Within r2SCAN+rVV10, Hf2Sb3Te (Pnnm) is found to have a bulk modulus of 89 GPa. ScS (P63/mmc) was studied in DFT (PBEsol), where its bulk modulus equals 111 GPa. SnAg2BaS4 (I222) was studied in DFT (r2SCAN), where its bulk modulus equals 38 GPa. Within DFT (r2SCAN), Tc2Nb3 (I4/mmm) is found to have a bulk modulus of 236 GPa. Within DFT (r2SCAN), AgNd5Te4 (Immm) is found to have a bulk modulus of 60 GPa. Within DFT (r2SCAN), InNb4C3 (P63/mmc) is found to have a bulk modulus of 218 GPa. AlNiTh (P-62m) was studied in DFT (r2SCAN), where its bulk modulus equals 109 GPa. Sn15MnNi16O48 (R3) was studied in r2SCAN+U, where its bulk modulus equals 184 GPa. CuSe2 (Pnnm) was studied in DFT (r2SCAN), where its bulk modulus equals 73 GPa. Within DFT (r2SCAN), Fe3Rh4Si (R-3m) is found to have a bulk modulus of 215 GPa. PdMn5 (Cmmm) was studied in DFT (r2SCAN), where its bulk modulus equals 91 GPa. Within r2SCAN+rVV10, C6Te2F12 (P21/c) is found to have a bulk modulus of 14 GPa. Within r2SCAN+rVV10, GaYBa2Te5 (Cmc21) is found to have a bulk modulus of 33 GPa. Within DFT (r2SCAN), Ga4GeC4 (P63mc) is found to have a bulk modulus of 154 GPa. Mn3GaVSe8 (R3m) was studied in DFT (r2SCAN), where its bulk modulus equals 49 GPa. GaBe2Ti2 (Cmmm) was studied in DFT (r2SCAN), where its bulk modulus equals 131 GPa. Al7GaGd8O24 (P-1) was studied in DFT (r2SCAN), where its bulk modulus equals 203 GPa. Within r2SCAN+rVV10, TaAgRb2S4 (Fddd) is found to have a bulk modulus of 20 GPa. BaAu2Zn3 (C2/m) was studied in DFT (r2SCAN), where its bulk modulus equals 60 GPa. Within DFT (r2SCAN), Zn3Ni2Ge (Fd-3m) is found to have a bulk modulus of 141 GPa. double perovskite RuNiNd2O6 was studied in DFT (r2SCAN), where its bulk modulus equals 184 GPa. Within r2SCAN+U, Mn13Al4Sb2Si2O28 (C2/m) is found to have a bulk modulus of 143 GPa. LiSbO3 (R-3) was studied in DFT (r2SCAN), where its bulk modulus equals 81 GPa. Within r2SCAN+rVV10, CoZn4 (P213) is found to have a bulk modulus of 115 GPa. Fe3Al2Si3 (P-1) was studied in DFT (PBEsol), where its bulk modulus equals 186 GPa. Measurements on it find a bulk modulus of 152 GPa (polycrystal, 98% dense, ultrasonic sound velocities). La8Sr2GeSi5O26 (P1) was studied in DFT (r2SCAN), where its bulk modulus equals 122 GPa. WMn3S6 (R3) was studied in DFT (r2SCAN), where its bulk modulus equals 59 GPa. Within r2SCAN+rVV10, Mg2AsN3 (Cmc21) is found to have a bulk modulus of 143 GPa. Within r2SCAN+rVV10, SnAuAg6 (Pmm2) is found to have a bulk modulus of 110 GPa. Zr4MgO9 (C2/m) was studied in DFT (r2SCAN), where its bulk modulus equals 171 GPa. Within DFT (r2SCAN), ZrYSb (I4/mmm) is found to have a bulk modulus of 80 GPa. Within DFT (r2SCAN), Pt3PdNi4 (P4mm) is found to have a bulk modulus of 223 GPa.